Computed values

When GdMgOsH6 (space group F-43m) is calculated with r²SCAN (remark: the magnetic order is undecided), the largest atomic moment is 6.86 μB, the magnetisation is 0.00 T, the size of the spin polarisation at Fermi level is 0.0 % and the lead of parallel spins over the best other order is -1 meV per magnetic atom.

When CrInCu₂Se₄ (space group Pm, #6) is calculated with r²SCAN, the largest atomic moment is 3.07 μB, the magnetisation is 0.00 T and the lead of parallel spins over the best other order is -14 meV per magnetic atom.

When Fe₂MgP₂ (space group I4/mmm, #139) is calculated with r²SCAN, the largest atomic moment is 0.95 μB, the magnetisation is 0.00 T, the size of the spin polarisation at Fermi level is 0.0 % and the lead of parallel spins over the best other order is -6 meV per magnetic atom.

We ran r²SCAN on Al₃Ni₂Ce₃B (space group P6̄2m, #189) and found that its largest atomic moment is 0.68 μB, its magnetisation is 0.17 T, its size of the spin polarisation at Fermi level is 52 % and its lead of parallel spins over the best other order is 5 meV per magnetic atom.

When ZnCrF6 (space group R-3) is calculated with GGA-PBEsol, the largest atomic moment is 1.60 μB, the magnetisation is 0.24 T, the size of the spin polarisation at Fermi level is 100 % and the lead of parallel spins over the best other order is 21 meV per magnetic atom.

We ran r²SCAN on Y₃S₂ (space group P3̄m1, #164) and found that its largest atomic moment is 0.16 μB, its magnetisation is 0.09 T, its size of the spin polarisation at Fermi level is 14 % and its lead of parallel spins over the best other order is 15 meV per magnetic atom.

We ran r²SCAN on quaternary Heusler MnCoNiSn (space group F-43m) and found that its largest atomic moment is 3.79 μB, its magnetisation is 1.26 T, its size of the spin polarisation at Fermi level is 40 % and its lead of parallel spins over the best other order is 103 meV per magnetic atom. Measurements on MnCoNiSn (F-43m) find a saturation moment per atom of 1.2 μB (5 K, magnetisation isotherm to 50 kOe).

When Sr3Mn4Hg2P6 (space group C2/m) is calculated with r2SCAN+rVV10, the largest atomic moment is 3.89 μB, the magnetisation is 0.00 T and the lead of parallel spins over the best other order is -308 meV per magnetic atom.